{"compound": "Nb4N5 (niobium nitride)", "space_group": "P-6m2, hexagonal", "method": "r2SCAN meta-GGA", "formation enthalpy [eV atom⁻¹]": -1.07}
{"compound": "intermetallic Co2FeTl", "space_group": "Cmcm, orthorhombic", "method": "r2SCAN meta-GGA", "net magnetization [μB/atom]": 1.68}
{"compound": "La2Th2CN3", "space_group": "R-3m", "method": "r2SCAN meta-GGA", "elastic shear modulus [GPa]": 78, "elastic modulus [GPa]": 198}
{"compound": "2H-CuO2Y", "method": "r2SCAN meta-GGA", "electron DOS mass [m0]": 2.01, "valence-band DOS effective mass [m0]": 13.26, "⟨mh*⟩ (r²SCAN) [m0]": 3.54, "smallest vertical gap to the next band up among states near the conduction band edge [eV]": 0.47, "electron effective mass in the lightest direction [m0]": 0.83, "electron effective mass in the heaviest direction [m0]": 0.87}
{"compound": "GeLaO6ScSr", "space_group": "R3, rhombohedral", "method": "r2SCAN meta-GGA", "volume per atom [Å³/atom]": 12.1}
{"compound": "GeInSe", "space_group": "R-3m, rhombohedral", "method": "the study of doping limits (r²SCAN+rVV10, against HSE06's band edges)", "VBM-referenced Fermi energy at the hole-doping limit [eV]": -0.57, "n-type dopability limit below the conduction-band minimum (CBM) [eV]": -0.64}
{"compound": "LaPd6S4Se4Th", "space_group": "P2/m, monoclinic", "method": "r2SCAN meta-GGA", "formation enthalpy [eV atom⁻¹]": -1.06}
{"compound": "Mn2Fe2BAs2", "space_group": "I4/m", "method": "r2SCAN meta-GGA", "weighted surface energy of the Wulff shape [J/m^2]": 0.89, "surface area fraction of the dominant form on the equilibrium crystal shape [%]": 67, "flatness of the equilibrium crystal shape": 1, "equilibrium crystal shape (ECS) elongation": 1.53, "equilibrium crystal shape (ECS) sphericity Ψ": 0.84, "5 nm particle formation energy [eV atom⁻¹]": -0.121}
{"compound": "GdBiO3 (gadolinium bismuth oxide)", "space_group": "P21/m, monoclinic", "method": "r2SCAN meta-GGA", "maximum on-site magnetic moment [Bohr magnetons]": 6.85, "magnetization [T]": 0.00, "ferromagnetic stabilization energy relative to the lowest competing magnetic order [meV per magnetic atom]": -3}
{"compound": "Ba5I2O9Ru2(11-20) slab", "space_group": "R-3m, rhombohedral", "method": "r²SCAN+rVV10", "surface energy [J/m^2]": 0.86}
{"compound": "NaO6SbTe", "space_group": "P-31c, trigonal", "method": "r2SCAN meta-GGA", "net magnetization [μB/atom]": 0.00}
{"compound": "K2Cd3Te4 (potassium cadmium telluride)", "space_group": "P-3m1, trigonal", "method": "r²SCAN+rVV10", "elastic shear modulus [GPa]": 12, "elastic modulus [GPa]": 32}
{"compound": "CoNi12Ga2Sb (cobalt nickel gallium antimonide)", "space_group": "P4/mmm, tetragonal", "method": "r2SCAN meta-GGA", "remark": "the magnetic order is undecided", "maximum on-site magnetic moment [Bohr magnetons]": 2.07, "magnetization [T]": 0.00, "absolute value of the spin polarization at EF [%]": 0.00, "ferromagnetic stabilization energy relative to the lowest competing magnetic order [meV per magnetic atom]": 0.0}
{"compound": "Ti11Mo5N15 (titanium molybdenum nitride)", "space_group": "I4mm, tetragonal", "method": "r2SCAN meta-GGA", "volume per atom [Å³/atom]": 9.8}
{"compound": "Ni6Pt24TlPb", "space_group": "P4/mmm", "method": "r2SCAN meta-GGA", "volume per atom [Å³/atom]": 15.1}
{"compound": "Bi7Cu11S23Sb5", "space_group": "Pm, monoclinic", "method": "r2SCAN meta-GGA", "volume per atom [Å³/atom]": 22.3}
{"compound": "Na3Zn4InF12 (sodium zinc indium fluoride)", "space_group": "Pmc21, orthorhombic", "method": "r²SCAN+rVV10", "single-particle level of the hole polaron measured from the VBM [eV]": 2.67, "self-trapped hole (STH) binding energy [eV]": 1.14}
{"compound": "Co9I25Ni5Si13Y26", "space_group": "R3, rhombohedral", "method": "r2SCAN meta-GGA", "remark": "the magnetic order is undecided", "maximum on-site magnetic moment [Bohr magnetons]": 0.82, "magnetization [T]": 0.03, "absolute value of the spin polarization at EF [%]": 53, "ferromagnetic stabilization energy relative to the lowest competing magnetic order [meV per magnetic atom]": 0.0}
{"compound": "CsScSe2 (cesium scandium selenide)", "space_group": "R3m, rhombohedral", "method": "r2SCAN meta-GGA", "volume per atom [Å³/atom]": 29.3}
{"compound": "F2O4SbTa", "space_group": "C2/m, monoclinic", "method": "r2SCAN meta-GGA", "volume per atom [Å³/atom]": 14.7}
{"compound": "RaAcS2 (radium actinium sulfide)", "space_group": "R-3m, rhombohedral", "method": "r2SCAN meta-GGA", "net magnetization [μB/atom]": 0.00}
{"compound": "intermetallic Zr2MoRe2Os", "space_group": "Cmcm, orthorhombic", "method": "r2SCAN meta-GGA", "formation enthalpy [eV atom⁻¹]": -0.35}
{"compound": "KNbF6", "space_group": "Fm-3m", "measured": "KNbF6 (P-4c2): volume 16.85 Å³/atom (diffraction)", "method": "GGA-PBEsol", "volume per atom [Å³/atom]": 23.6}
{"compound": "Sr4AgInTe2O12", "space_group": "P-1", "method": "HSE06 hybrid DFT", "computed band gap with SOC [eV]": 1.97}